Calculated properties

According to PBEsol, ReTiMo2Te8 (Pmm2) has a D(E) averaged from about 0.4 eV below to about 0.4 eV above EF of 0.584 states/eV per atom and a largest local magnetic moment (spin contribution) of 0.000 μ_B.
At the r2SCAN level, ordered NbWSe2.5Te1.5 (Pm) shows a D(E) averaged from about 0.4 eV below to about 0.4 eV above EF of 0.380 states/eV per atom.
According to r2SCAN, HfCoNiSi2 (F222) (atomic ordering with I-4m2 symmetry) has a D(E) averaged from about 0.4 eV below to about 0.4 eV above EF of 0.412 states/eV per atom, a spin polarization ratio near the Fermi energy of 4.51 % and a largest local magnetic moment (spin contribution) of 0.839 μ_B.
At the r2SCAN level, CrWN2 (P-3m1) (remark: doubtful) shows a D(E) averaged from about 0.4 eV below to about 0.4 eV above EF of 0.551 states/eV per atom.
At the PBEsol level, VAsBr (Cmmm) (at 2 GPa) shows a D(E) averaged from about 0.4 eV below to about 0.4 eV above EF of 0.606 states/eV per atom and a largest local magnetic moment (spin contribution) of 1.465 μ_B.
At the RPBE level, NbW3S8 (P-6m2) (at 1.5 GPa) (remark: doubtful) shows a D(E) averaged from about 0.4 eV below to about 0.4 eV above EF of 0.185 states/eV per atom.
According to PBE, FePO4-II (remark: not the ground state) has a D(E) averaged from about 0.4 eV below to about 0.4 eV above EF of 0.145 states/eV per atom, a spin polarization ratio near the Fermi energy of -15.89 % and a largest local magnetic moment (spin contribution) of 4.205 μ_B. Experimentally, FePO4 (Pnma) has an ordered moment of 4.15 μB (for Fe, at 2 K, by neutron diffraction, on a powder).
According to PBE, ordered Ga0.5Al1.5PN3 (P3m1) (lattice fixed to that of GaAl3B2N6) (remark: doubtful) has a D(E) averaged from about 0.4 eV below to about 0.4 eV above EF of 0.164 states/eV per atom.
According to LDA, TaNbCN (Imm2) has a D(E) averaged from about 0.4 eV below to about 0.4 eV above EF of 0.476 states/eV per atom.
According to vdW-DF-cx, γ′-Co4N (NSP calculation) has a D(E) averaged from about 0.4 eV below to about 0.4 eV above EF of 2.263 states/eV per atom and a total energy with respect to the ferromagnetically initialised solution of 185.6 meV per Co atom.
According to LDA, Mg3FeTe4 (P-4m2) ((110) biaxial strain, ε = +1.2%) (remark: doubtful) has a D(E) averaged from about 0.4 eV below to about 0.4 eV above EF of 0.414 states/eV per atom.
At the PBEsol level, HfNbV2O8 (P2) shows a D(E) averaged from about 0.4 eV below to about 0.4 eV above EF of 0.442 states/eV per atom, a spin polarization ratio near the Fermi energy of 95.20 % and a largest local magnetic moment (spin contribution) of 1.461 μ_B.